Simulation summary

When a two-dimensional crystal of rhombohedral dibismuth tritelluride (space group R3m, No. 160) (1 layer) is calculated with GW (G0W0 from r2SCAN), the computed band gap is 1.5 eV. In the lab, Bi2Te3 (R-3m) shows a band gap of 0.1 eV (film, 2 layers, Scanning tunnelling spectroscopy).
When a neutral Mo monovacancy (V_Mo) in tetragonal Mo2Nb3 (space group I4/mmm, No. 139) (25-atom cell) is calculated with r²SCAN, the density of states within about 0.4 eV of the Fermi level is 0.840 states/eV per atom.
When substitutional Sb on the P site (Sb_P) in tetragonal RhLaP (space group I41md, No. 109) (1 in 10) is calculated with r2SCAN-L (remark: doubtful: it includes the strain energy of another functional's geometry), the substitution energy is 1.0 eV.
We ran PBEsol on chalcopyrite BeGeN2 and found that its volume is 9 Å³/atom.
We ran HSE12+SOC on monoclinic NiIrY2 (space group P21/m, No. 11) and found that its computed band gap is 0.0 eV.
When neutral B on the P site (B_P) in tetragonal Co2LaBP (space group I4mm, No. 107) (25-atom cell, from the pure elements) is calculated with SCAN (remark: doubtful: it includes the strain energy of another functional's geometry), the defect formation energy is 1.7 eV.
We ran HISS on CaTiNbIr2 (space group I-4m2) and found that its density of states within about 0.4 eV of the Fermi level is 0.474 states/eV per atom.
When substitutional La on the Hf site (La_Hf) (site 1 of 2) in triclinic TaHf4Se10 (space group P-1, No. 2) (1 in 8) is calculated with rVV10, the density of states within about 0.4 eV of the Fermi level is 0.257 states/eV per atom.
When the (001) surface plane of orthorhombic ordered K0.5Li0.5CuCl2 (space group I222, No. 23) (4.0 Å film) is calculated with HSE06, the surface energy is 0.1 J/m2.
We ran r²SCAN on the (10-11) surface of Cs3Bi2Cl9 (space group P321) (10.8 Å film) and found that its ionization energy is 6.5 eV.
When rhombohedral Sn2Cs2O3 (space group R-3m, No. 166) is calculated with SevenNet-0 (machine-learned potential), the elastic constant C44 is 5.32 GPa and the Poisson's ratio (Hill average) is 0.223.
When the (100) surface plane of tetragonal Al3Co (space group P42/mnm, No. 136) (9.3 Å film) is calculated with PBEsol, the density of states within about 0.2 eV of the Fermi level is 0.520 states/eV per atom.
We ran HISS on substitutional Cd on the Zn site (Cd_Zn) (next to 3 Pt and 5 Zn) in triclinic Zn7Pt4Ca3 (space group P-1, No. 2) (1 in 14) and found that its density of states within about 0.4 eV of the Fermi level is 0.308 states/eV per atom.
When a neutral N interstitial in Sc4AuSeS2 (space group P2/m) (32-atom cell, from the pure elements) is calculated with r2SCAN-L (remark: doubtful: it includes the strain energy of another functional's geometry), the defect formation energy is -0.5 eV.
We ran HSE06 on triclinic ordered PtS0.25SeTe0.75 (space group P1, No. 1) and found that its density of states within about 0.4 eV of the Fermi level is 0.207 states/eV per atom.
We ran HSE06 on the (11-20) surface plane of trigonal Ba2SH2 (space group P-3m1, No. 164) (8.9 Å film) and found that its computed band gap is 3.3 eV.